1. LaUAs2 (P4/mmm), (110) surface, 8.8 Å film: GGA-PBEsol calculated Eg 0.0 eV
2. (110)-oriented IrCo2Ga surface (F-43m, #216), 4.1 Å slab: HSE calculated Eg 0.0 eV
3. NbSn3S8 (C2/m, #12), isolated sheet, thickness 1 layer: HSE06+D3(BJ) calculated Eg 0.0 eV
4. (100)-oriented Sc5Fe surface (C2/m, #12), 5.1 Å slab: HSE calculated Eg 0.0 eV
5. (100)-oriented RbZnInAs2 surface (C2/m, #12), 20.2 Å slab: optB88-vdW calculated Eg 0.2 eV
6. Y2Ni3 (Cmce), (110) surface, 4.4 Å film: HSE calculated Eg 0.0 eV
7. (100)-oriented Sr3Ga4 surface (Immm, #71), 6.4 Å slab: HSE calculated Eg 0.0 eV
8. (100)-oriented Cu2AlBSe4 surface (I-4, #82), 5.4 Å slab: GGA-PBEsol (remark: doubtful: the cells may differ in a second way, such as a distortion that only some of them made, so their differences needn't come from the stated change) calculated Eg 0.8 eV
9. MnPd4Cu4, (110) film, about 11 Å thick (on the ordered crystal's own axes), with Ag for the outermost Cu: HSE calculated Eg 0.0 eV
10. Sb2Te2O7 (C2/m, #12): DD-r²SCANH calculated Eg 4.2 eV
11. Mn4ZnGaC2 (P-6m2, #187): HSE calculated Eg 0.0 eV
12. (110)-oriented Ti3Al7 surface (C2/m, #12), 11.2 Å slab: HSE calculated Eg 0.0 eV
13. Pd3In (Pm-3m, #221): r²SCAN-L calculated Eg 0.0 eV
14. RuWO5 (Pmma), (100) surface, 5.8 Å film: HSE03 calculated Eg 0.0 eV
15. Zr2N2S (P-3m1, #164): HSE03 calculated Eg 1.2 eV [experiment: Zr2N2S (P63/mmc): optical gap 2.9 eV (film, nanostructure, 99 nm, ellipsometry)]
16. Ta2TiNb3W8Cr2 (Pm, #6): HSE calculated Eg 0.0 eV